Task: estimate the r2SCANh result for ThOS (space group #129).
Answer: theoretical band gap 2.13 eV
When it is measured, the band gap is 2.22 eV (single crystal, single-crystal optical absorption).

Task: estimate the r2SCAN with its own U and V result for Ta3N5 (space group Cmcm) (on the r2SCAN structure).
Answer: theoretical band gap 2.41 eV

Task: estimate the DFT (r2SCAN) result for CsB3O5 (space group #19).
Answer: theoretical band gap 6.09 eV
When CsB3O5 (P212121) is measured, the optical gap is 7.42 eV (absorption edge).

Q: What does PBE0 give for 2-MnP4 (space group #2) (at the r2SCAN geometry)?
A: The theoretical band gap is 2.24 eV.
When MnP4 (monoclinic 8-layer (8L), C2/c) is measured, the band gap is 0.28 eV (single crystal, thermal gap, twice the resistivity activation energy, resistivity vs temperature).

Q: What does PBE0 give for YbCl2 (space group #61)?
A: The theoretical band gap is 4.14 eV.

Q: What does r2SCANh give for wurtzite MgTe (space group P63mc) (on the r2SCAN+rVV10 structure)?
A: The theoretical band gap is 3.69 eV.
Measurements on it find a band gap of 3.49 eV (β, wurtzite, direct).

Q: What does r2SCAN0 give for Zn2P2S6 (space group C2/m)?
A: The theoretical band gap is 4.20 eV.
In experiments on Zn2P2S6 (C2/m), the optical gap is 3.4 eV.

Task: estimate the hybrid DFT (HSE06) result for chalcopyrite CdSiAs2 (space group I-42d) (on the r2SCAN structure).
Answer: theoretical band gap 1.43 eV
In experiments on it, the band gap is 1.55 eV.

Q: What does hybrid DFT (HSE06) give for CsErZnTe3 (space group #63) (at the r2SCAN+rVV10 geometry) (remark: 4f levels left out)?
A: The theoretical band gap is 2.08 eV.
In experiments on CsErZnTe3 (Cmcm), the band gap is 2.12 eV (orthorhombic, approximate).

Q: What does AM05 give for Pb4(BO3)2(SO4) (space group #14)?
A: The theoretical band gap is 3.09 eV.
In the lab, Pb4(BO3)2(SO4) (P21/c) shows a band gap of 4.03 eV (monoclinic).

Q: What does vdW-DF3-opt2 give for K2AgVS4 (space group Fddd)?
A: The theoretical band gap is 1.27 eV.

Q: What does G0W0@PBE give for Li(H2SeO3)(HSeO3) (space group #7) (at the r2SCAN geometry)?
A: The theoretical band gap is 7.01 eV.
In the lab, it shows an optical gap of 4.9 eV (single crystal, 298 K, approximate value, optical absorption edge).

Task: estimate the vdW-DF-cx result for orthorhombic CaSnO3.
Answer: theoretical band gap 2.61 eV
As measured, CaSnO3 (Pnma) has a band gap of 4.4 eV (orthorhombic perovskite).

Q: What does DFT-PBEsol give for NaInO2 (space group #166)?
A: The theoretical band gap is 2.01 eV.
When it is measured, the band gap is 3.9 eV (rhombohedral delafossite, powder, diffuse reflectance spectroscopy).

Q: What does revPBE give for SmPO4 (space group #14) (remark: 4f levels left out)?
A: The theoretical band gap is 5.75 eV.

Q: What does B3LYP give for Ni3TeO6 (space group #146) (based on the r²SCAN + U crystal structure)?
A: The theoretical band gap is 3.54 eV.
Measurements on it find a band gap of 2.6 eV (single crystal, optical transmittance).